compound & symmetry & system & functional & remark & result & lab value \\
\hline
Mg2Zn2CdS5 & Cm & - & DFT-PBEsol & - & V/N 22 Å³ per atom & - \\
tetragonal RuCoNiAl₃ & P4mm & ε_biax = +2% in the (001) plane, all other strains zero & DFT-PBEsol & doubtful & c-axis Drude plasma frequency 3.360 eV & - \\
tetragonal Ti₂FeIr₂CuGa₂ & P4̄m2 & - & DFT-PBEsol & without LO-TO splitting & highest Γ-point phonon frequency 304 cm^-1 & - \\
In4As3Sb & R3m & - & DFT-r2SCAN & without LO-TO splitting & highest Γ-point phonon frequency 219 cm^-1 & - \\
SiGe3S8 & P1 & - & DFT (LDA) & doubtful: it includes the strain energy of another functional's geometry & excess enthalpy over a mechanical mixture of P21/c SiS₂ and P21/c GeS₂ 0.554 meV per atom & - \\
tetragonal MgCdZn₂O₄ & P4̄2m & - & PET-MAD-S 1.6+D3(BJ) (machine-learned potential) & - & lowest zone-centre optic mode frequency (negative when imaginary) 110.0 cm^-1; κl,avg (300 K) 18.83 W m⁻¹ K⁻¹; κL perpendicular to c at 300 K 19.28 W m⁻¹ K⁻¹; lattice thermal conductivity κL along c at 300 K 17.91 W m⁻¹ K⁻¹; average lattice thermal conductivity of the isotopically pure crystal at 300 K 20.09 W m⁻¹ K⁻¹ & - \\
monoclinic ordered Sr₀.₂₅Ca₀.₇₅Se₂ & P2 & - & DFT-PBEsol & - & bulk modulus K 45 GPa & - \\
In2GaAlSb4 & Amm2 & - & DFT-r2SCAN & - & lowest zone-centre optic mode frequency (negative when imaginary) 35.98 cm^-1; κl,avg (300 K) 14.81 W m⁻¹ K⁻¹; average lattice thermal conductivity of the isotopically pure crystal at 300 K 14.94 W m⁻¹ K⁻¹ & - \\
trigonal HfPt₂Se₅Te & P3m1 & - & rev-vdW-DF2 & doubtful: it includes the strain energy of another functional's geometry & enthalpy of formation -0.7 eV atom⁻¹ & - \\
monoclinic ordered InP₀.₅As₀.₅ & C2/m & - & PET-OMAD-S (machine-learned potential) & - & ΘD (elastic) 235.2 K & - \\
tetragonal VNi & P4/mmm & - & DFT-HSE06 & - & average DOS within approximately ±0.2 eV of the Fermi level 0.605 states/eV per atom; Fermi velocity averaged over the Fermi surface 5.053 10⁵ m/s; VRH shear modulus G 95.79 GPa; polycrystalline Young's modulus (Hill) 252.1 GPa; single-crystal elastic constant C11 451.6 GPa; single-crystal elastic constant C12 75.53 GPa & - \\
orthorhombic Sc₂Y₃AlN₆ & Cmmm & - & DFT-PBEsol & - & V/N 12 Å³ per atom & - \\
trigonal TaMn₃Ge₂C₂ & P3m1 & - & DFT-r2SCAN & - & volumetric mass density 8.910 g/cm^3; mean distance to the closest neighbouring atom 2.175 Å; cell parameter a 3.060 Å; length of lattice vector c 11.83 Å; average of the 3 shortest interatomic distances from the Ta site 2.142 Å & - \\
HfW3Se7Te & P3m1 & - & r2SCAN+D3(BJ) & - & enthalpy of formation -0.7 eV atom⁻¹ & - \\
CsCl-type RuSi & Pm3̄m & under uniaxial strain of -3.6% in the [111] direction, other dimensions fixed & TASK & - & calculated band-gap energy 0.0 eV & unstrained RuSi (P213): band gap = 0.31 eV (activated resistivity) \\
D019 Ni₃Sn & - & under uniaxial strain of +2.4% in the [11̄00] direction, other dimensions fixed & HSEsol+SOC & - & calculated band-gap energy 0.0 eV & unstrained Ni3Sn (P63/mmc): band gap = 0 eV (a metal, no gap) \\
trigonal ordered PtSe₁.₂Te₀.₈ & P3m1 & - & rVV10 & - & V/N 23 Å³ per atom & - \\
monoclinic ordered W₀.₅Mo₀.₅Se₂ & Cm & - & rVV10 & - & V/N 21 Å³ per atom & - \\
orthorhombic Y₂Pt₂Ni & Immm & - & DFT-PBEsol & - & resistivity ρ at 300 K 82 micro-ohm cm & - \\
ScYO2 & R-3m & - & DFT-PBEsol & without LO-TO splitting & highest Γ-point phonon frequency 611 cm^-1 & - \\
rhombohedral ordered Mg₀.₅Zn₀.₅Se & R3m & under biaxial strain of +3% in the (0001) plane & DFT-PBEsol & without LO-TO splitting & highest Γ-point phonon frequency 281 cm^-1 & - \\
LaMnSbO6 & P312 & -3% biaxial strain in the (10-10) plane & MACE-MPA-0 (machine-learned potential) & - & lowest zone-centre optic mode frequency (negative when imaginary) 100.1 cm^-1 & - \\
Zn6S5Se & P3m1 & - & PET-MAD-S 1.6 (machine-learned potential) & - & enthalpy of formation -1.0 eV atom⁻¹ & - \\
orthorhombic La₂PtAuZn₄ & Amm2 & - & SevenNet-l3i5 (machine-learned potential) & without LO-TO splitting & highest Γ-point phonon frequency 175 cm^-1 & - \\